First-principles data

Within HSE06, a TiSnO₄(100) slab [Cmmm] (10.0 Å slab) is found to have an electron affinity of 6.13 eV.
Within PBEsol, the (100) surface of Ti2Ni2In [P42/mnm] (13.7 Å film) is found to have a density of states within about 0.2 eV of the Fermi level of 0.922 states/eV per atom.
an Ag₄WO₄(001) slab [I4/mmm] (9.7 Å slab) was studied in revTPSS (remark: doubtful: it includes the strain energy of another functional's geometry), where its surface energy equals 0.29 J/m2.
Within PBEsol, Ge2HfSi3N8 [Pm] (remark: doubtful: the cell and its end members may not have kept one structure) is found to have an energy of mixing from GeSi2N4 and GeHf2N4 in the P21/m structure of 89.07 meV/atom.
Within PBE, ordered Ge₀.₅Si₀.₅O₂ [P2₁2₁2] is found to have a calculated smallest direct gap of 2.954 eV.
a C54 TiSi₂(001) slab (17.0 Å slab) was studied in r2SCAN, where its density of states within about 0.2 eV of the Fermi level equals 0.467 states/eV per atom.
Within LDA, a Mn₃Pt(101̄0) slab [P6₃/mmc] (8.9 Å slab) (remark: doubtful) is found to have a density of states at the Fermi level of 0.858 states/eV per atom.
Ta2NbCN2 [Amm2] was studied in PBE, where its density of states within about 0.4 eV of the Fermi level equals 0.237 states/eV per atom.
Cd6Te3SSe2 [Cm] was studied in PBE+D3 (remark: doubtful: it includes the strain energy of another functional's geometry), where its formation energy equals -0.51 eV/atom.
a TiGeSi(110) slab [F222] (8.4 Å slab) was studied in PBEsol, where its density of states within about 0.2 eV of the Fermi level equals 0.572 states/eV per atom.
Within revPBE+D3, a zinc-blende ZnS(110) slab [F4̄3m] (5.8 Å slab) is found to have an ionization potential of 5.96 eV. Measurements on it find an ionisation energy of 7.5 eV ((110) face, photoemission).
Al₃In₂BN₆ [P1] was studied in r2SCAN, where its hole mass (harmonic mean over directions) equals 1.655 m_e.